How well do first-principles methods describe ilmenite-type LiNbO3 (R-3)?

Volume
- calculated, GGA-PBE: 11.45 Å³/atom
- calculated, LDA: 10.6 Å³/atom
- calculated, r²SCAN+D3(BJ): 10.94 Å³/atom
- calculated, SevenNet-0+D3(BJ) (machine-learned potential): 11.22 Å³/atom
- calculated, PET-OMAD-S (machine-learned potential): 11.03 Å³/atom
- calculated, LAK: 11.53 Å³/atom
- calculated, rev-vdW-DF2: 11.18 Å³/atom
- calculated, HSE: 11.15 Å³/atom
- calculated, AM05: 11.25 Å³/atom
- calculated, GGA-PBEsol: 11.02 Å³/atom
- calculated, SCAN+rVV10: 10.89 Å³/atom
- calculated, the RPA on the volume (on PBEsol's orbitals): 11.08 Å³/atom
- calculated, PW91: 11.4 Å³/atom
- calculated, r²SCAN: 11.14 Å³/atom
- lab: 11.26 Å³/atom (diffraction)

Highest zone-center phonon (calculated without LO-TO splitting)
- calculated, CHGNet 0.3.0 (machine-learned potential): 715.2 cm⁻¹
- calculated, PET-OMat-S (machine-learned potential): 750.7 cm⁻¹
- calculated, vdW-DF-cx: 766.8 cm⁻¹
- calculated, LDA: 783.7 cm⁻¹
- calculated, r²SCAN+D3(BJ): 793 cm⁻¹
- calculated, HSE: 810 cm⁻¹
- calculated, r²SCANh: 805 cm⁻¹
- calculated, r²SCAN: 789.8 cm⁻¹
- calculated, GGA-PBE: 762.8 cm⁻¹
- calculated, PET-OMAD-S (machine-learned potential): 755.9 cm⁻¹
- calculated, MACE-MPA-0 (machine-learned potential): 720.7 cm⁻¹
- calculated, GGA-PBEsol: 773.8 cm⁻¹
- calculated, WC: 769 cm⁻¹
- calculated, r²SCAN+D3(BJ)-ATM: 791.8 cm⁻¹
- lab: 738 cm⁻¹ (powder, Raman scattering)

Lattice constant c
- calculated, HSE: 14.28 Å
- calculated, r²SCAN: 14.22 Å
- calculated, GGA-PBEsol: 14.16 Å
- calculated, GGA-PBE: 14.43 Å
- calculated, LDA: 13.86 Å
- lab: 14.356 Å (powder, Powder X-ray Rietveld refinement)

Lattice constant a
- calculated, r²SCAN: 5.209 Å
- calculated, HSE: 5.195 Å
- calculated, LDA: 5.148 Å
- calculated, GGA-PBE: 5.242 Å
- calculated, GGA-PBEsol: 5.193 Å
- lab: 5.212 Å (diffraction)